Calculated properties

When FePdCu2 (I-4m2) (spins parallel) is calculated with DFT-PBEsol, the volume per atom is 12 Å³/atom.
We ran DFT-PBEsol on rhombohedral Pb4GeS2Se3 (R-3m) and found that its volume per atom is 26 Å³/atom.
When Ge2As2Te5 (P-3m1) (+0.5% uniaxial strain along [0001]) is calculated with r²SCAN+rVV10, the volume per atom is 28 Å³/atom.
We ran PET-OMAD-S (machine-learned potential) on MoZn (I4/mmm) (-1% biaxial strain in the (100) plane) and found that its volume per atom is 14 Å³/atom.
We ran PET-OMat-S (machine-learned potential) on tetragonal MgCaSb (I4/mmm) (-2% uniaxial strain along [001]) and found that its volume per atom is 27 Å³/atom.
We ran DFT-PBEsol on GdYP2 (R-3m) (-2.4% biaxial strain in the (0001) plane) and found that its volume per atom is 22 Å³/atom.
Experiment gives unstrained LaVO4 (P21/c) a volume of 13.90 Å³/atom (293 K, diffraction). We ran DFT-HSE06 on tetragonal lanthanum vanadate (I4_1/amd) (+2.25% biaxial strain in the (001) plane) and found that its volume per atom is 16 Å³/atom.
When orthorhombic Ni2FeMn (Pmmm) (+1.5% uniaxial strain along [001]) is calculated with MEAM (force field) (remark: not the ground state), the volume per atom is 12 Å³/atom.
When tetragonal IrHfSb (P4_2/mmc) is calculated with DFT-PBEsol, the volume per atom is 21 Å³/atom.
We ran PET-OMat-S (machine-learned potential) on AgCu2PTe4 (Aem2) and found that its volume per atom is 28 Å³/atom.
We ran DFT-HSE06 on hexagonal GaCuZr (P6_3/mmc) and found that its volume per atom is 17 Å³/atom.
When monoclinic Hg2Ge2PAs3 (C2) (-1% biaxial strain in the (001) plane) is calculated with DFT-r2SCAN, the volume per atom is 24 Å³/atom.
We ran DFT-r2SCAN on Zr8Ir5RhPd2 (Cm) and found that its volume per atom is 18 Å³/atom.
We ran DFT-PBEsol on NaSrHfNbO6 (F-43m) and found that its volume per atom is 13 Å³/atom.
We ran DFT-r2SCAN on ScPd6Te (P4/mmm) and found that its volume per atom is 16 Å³/atom.
Experimentally, SnCdF6 (R-3) has a volume of 15.06 Å³/atom (diffraction). When rhombohedral SnCdF6 (R-3) is calculated with MS-B86bl, the volume per atom is 18 Å³/atom.
We ran DFT-HSE06 on monoclinic IrBa3O6 (C2/m) (-1.2% biaxial strain in the (010) plane) and found that its volume per atom is 17 Å³/atom.
When tetragonal CoMgO2 (P4/mmm) is calculated with MACE-MPA-0 (machine-learned potential) (remark: not the ground state), the volume per atom is 10 Å³/atom.
When monoclinic HgCd2Mg2Te5 (Cm) (-2% biaxial strain in the (001) plane) is calculated with PET-MAD-S 1.6 (machine-learned potential), the volume per atom is 34 Å³/atom.
We ran TM on In4N2AsSb (Pmm2) and found that its volume per atom is 22 Å³/atom.
We ran HISS on Hf3SiO (Cmcm) and found that its volume per atom is 16 Å³/atom.
We ran DFT-PBEsol on tetragonal Sn3Ca4O10 (I4/mmm) and found that its volume per atom is 13 Å³/atom.
When tetragonal HgCdZn2Se4 (I-42m) is calculated with PET-OMAD-S (machine-learned potential), the volume per atom is 25 Å³/atom.
When tetragonal Fe3Ta2Zr (P4/mmm) (spins ferromagnetic) is calculated with DFT-r2SCAN, the volume per atom is 15 Å³/atom.